Q: What does PBEsol give for NiAs-type AlAs?
A: The density of states within about 0.2 eV of the Fermi level is 0.207 states/eV per atom and the mean Fermi velocity is 6.677 10⁵ m/s.

Task: estimate the r2SCAN result for NaAg$_{2}$VS$_{3}$Se (Cm, No. 8).
Answer: shear modulus (Hill average) 4.41 GPa, Young's modulus (Hill average) 12.01 GPa, Poisson's ratio (Hill average) 0.361, longitudinal speed of sound in a polycrystal 2.562 km/s and transverse speed of sound in a polycrystal 1.193 km/s

Q: What does MVS give for Cs$_{3}$ScF$_{6}$ (Fm$\bar{3}$m, No. 225)?
A: The onset of strong absorption (10 per μm) is 8.270 eV, the reflectance at 589 nm is 3.874 %, the refractive index at 589 nm is 1.490, the extinction coefficient at 589 nm is 0.000, the refractive index at 193 nm is 1.627 and the extinction coefficient at 193 nm is 0.000.

Task: estimate the r²SCAN+D3(BJ) result for C$_{7}$H$_{6}$N$_{2}$ (P2$_{1}$, No. 4) (remark: doubtful).
Answer: hole mass (harmonic mean over directions) 6.944 m_e

Q: What does AM05 give for NaCuSe (Cmme, No. 67) ((001) in-plane biaxial strain of +2%)?
A: The volume is 25.0 Å³/atom.
As measured, unstrained NaCuSe (P4/nmm) has a volume of 19.11 Å³/atom (diffraction).

Task: estimate the MACE-MPA-0 (machine-learned potential) result for MnInAl$_{2}$ (I4/mmm, No. 139).
Answer: volume 16.8 Å³/atom

Task: estimate the r2SCAN result for W$_{2}$Mo$_{2}$CrC$_{5}$ (Amm2, No. 38).
Answer: density of states within about 0.2 eV of the Fermi level 0.194 states/eV per atom

Task: estimate the SevenNet-l3i5 (machine-learned potential) result for KScRu2O6 (P4/mmm).
Answer: formation energy -1.45 eV/atom

Q: What does PBEsol give for YZnAl$_{4}$ (F$\bar{4}$3m, No. 216)?
A: The formation energy is -0.13 eV/atom.

Task: estimate the r²SCAN+rVV10 result for Mg$_{5}$Ir$_{6}$Al (Immm, No. 71).
Answer: formation energy -0.42 eV/atom

Q: What does HSE06 give for Y8C2BiPb3 (Amm2) (+0.8% biaxial strain in the (001) plane)?
A: The density of states within about 0.4 eV of the Fermi level is 0.383 states/eV per atom.

Q: What does MACE-MPA-0 (machine-learned potential) give for WCoCu$_{4}$ (F$\bar{4}$3m, No. 216)?
A: The volume is 11.9 Å³/atom.

Q: What does LDA give for 1T-TaS$_{2}$?
A: The density of states within about 0.2 eV of the Fermi level is 0.533 states/eV per atom and the mean Fermi velocity is 5.017 10⁵ m/s.

Q: What does PBEsol give for KIrSe2 (P-3m1) (on the lattice of KIrS2)?
A: The bulk modulus is 113 GPa.

Task: estimate the MACE-MPA-0 (machine-learned potential) result for KPrS$_{2}$ (R$\bar{3}$m, No. 166).
Answer: formation energy -1.85 eV/atom

Task: estimate the PBEsol result for BaSi$_{2}$ (P4$_{3}$32, No. 212) ((001) in-plane biaxial strain of +2.4%).
Answer: energy relative to the unstrained cell 7.908 meV/atom and mean in-plane stress, positive in tension 2.101 GPa

Task: estimate the PET-OMat-S (machine-learned potential) result for Cd$_{6}$S$_{2}$SeTe$_{3}$ (P3m1, No. 156).
Answer: elastic constant C44 11.79 GPa, Poisson's ratio (Hill average) 0.344, longitudinal speed of sound in a polycrystal 3.352 km/s, transverse speed of sound in a polycrystal 1.636 km/s and elastic Debye temperature 172.9 K

Task: estimate the HSE06 result for Ru5Au (P4/mmm).
Answer: density of states within about 0.2 eV of the Fermi level 0.853 states/eV per atom, shear modulus (Hill average) 151.0 GPa, Young's modulus (Hill average) 386.1 GPa, elastic constant C11 558.3 GPa, elastic constant C12 118.5 GPa and elastic constant C13 215.6 GPa

Q: What does PBEsol give for Al$_{4}$MnCu (P4/mmm, No. 123)?
A: The density is 4.648 g/cm³, the mean distance to the nearest neighbour is 2.550 Å, the lattice constant a is 3.156 Å, the lattice constant c is 8.121 Å and the mean distance from the Al site to its first shell of neighbours is 2.772 Å.

Q: What does r2SCAN give for Cr$_{3}$Te$_{4}$ (C2/m, No. 12)?
A: The density of states within about 0.2 eV of the Fermi level is 0.277 states/eV per atom, the spin polarisation near the Fermi level is 96.66 % and the largest spin moment on one atom is 3.572 μB.
In the lab, Cr3Te4 (C2/m) shows an ordered moment of 2.68 μB (monoclinic, single crystal, for Cr, 3 K, field-dependent magnetization M(H)).

Q: What does r2SCAN give for La$_{2}$CoNiCu$_{2}$Si$_{4}$ (P4mm, No. 99) ((110) in-plane biaxial strain of +3%)?
A: The lattice constant a is 4.126 Å, the lattice constant c is 9.998 Å, the density is 6.203 g/cm³, the mean distance to the nearest neighbour is 2.541 Å, the shortest distance from Cu to its first shell of neighbours is 2.468 Å and the longest distance from Cu to its first shell of neighbours is 2.499 Å.

Q: What does CHGNet 0.3.0 (machine-learned potential) give for Co$_{2}$IrNi$_{3}$Ga$_{2}$ (P$\bar{4}$m2, No. 115) ((001) in-plane biaxial strain of -0.75%) (remark: doubtful: it relaxed to a cell whose proportions differ from the given one's by over 8%)?
A: The volume is 11.9 Å³/atom.

Q: What does PBEsol give for YWO$_{4}$ (Cmmm, No. 65) ((010) in-plane biaxial strain of -1.5%)?
A: The calculated band gap is 0.00 eV.

Q: What does r2SCAN give for Cs$_{3}$AuGe$_{4}$ (Pmmn, No. 59) ((001) in-plane biaxial strain of +1.2%)?
A: The mean electron effective mass is 0.70 m_e.